Simulation summary

| formula | symmetry | measured | functional | mean atomic volume [Å3/atom] |
|---|---|---|---|---|
| S2O3F4 | P1 | - | r2SCAN+D4 | 14.7 |
| xenotime-type europium orthoarsenate | - | volume 13.62 Å³/atom (295 K, diffraction) | r²SCAN | 13.8 |